First-principles data

AlBN2 [Pmma, #51] (P = 1.5 GPa) was studied in rev-vdW-DF2 (remark: without LO-TO splitting), where its top zone-centre optical mode equals 1263 cm^-1.
SrCuP [P63/mmc] was studied in MACE-MPA-0 (machine-learned potential) (remark: without LO-TO splitting), where its top zone-centre optical mode equals 238 cm^-1.
Within RPBE, 3C-silicon carbide [F-43m, #216] (+3% biaxial strain parallel to (111)) (remark: without LO-TO splitting) is found to have a top zone-centre optical mode of 755 cm^-1. Experiment gives unstrained SiC (3C (zinc blende), F-43m) a highest zone-centre phonon of 797.5 cm⁻¹ (292 K, FTIR reflectance).
Within DFT (PBE), ZnSnN2 [P3m1] (remark: without LO-TO splitting) is found to have a top zone-centre optical mode of 597 cm^-1.
Within DFT (PBEsol), GaN3Sc2 [I4/mmm, #139] (remark: without LO-TO splitting) is found to have a top zone-centre optical mode of 647 cm^-1.
Within MACE-MPA-0 (machine-learned potential), Cu2InO4Sc [P-3m1, #164] (remark: without LO-TO splitting) is found to have a top zone-centre optical mode of 679 cm^-1.
Within MACE-MPA-0+D3(BJ) (machine-learned potential), Ga2AlN3 [P3m1] (+4.5% biaxial strain in the (0001) plane) (remark: without LO-TO splitting) is found to have a top zone-centre optical mode of 722 cm^-1.
Within PET-OMAD-S (machine-learned potential), BaO3Ta [Pm-3m, #221] (+1.5% biaxial strain parallel to (111)) (remark: without LO-TO splitting) is found to have a top zone-centre optical mode of 543 cm^-1.
gamma-germanium nitride (-1.5% biaxial strain parallel to (001)) was studied in PET-MAD-S 1.6 (machine-learned potential) (remark: without LO-TO splitting), where its top zone-centre optical mode equals 869 cm^-1. Measurements on unstrained Ge3N4 (Fd-3m) find a highest zone-centre phonon of 856 cm⁻¹ (powder, Raman spectroscopy).
Al4As3P [Cm, #8] (-0.75% biaxial strain parallel to (001)) was studied in DFT (PBEsol) (remark: without LO-TO splitting), where its top zone-centre optical mode equals 410 cm^-1.
SnCdSeTe [R3m] (on the lattice of SnGeSeTe) was studied in rVV10 (remark: without LO-TO splitting), where its top zone-centre optical mode equals 133 cm^-1.
Within PET-OMat-S (machine-learned potential), a 2D sheet of NiCl2 (nickel chloride) (remark: without LO-TO splitting) is found to have a top zone-centre optical mode of 263 cm^-1.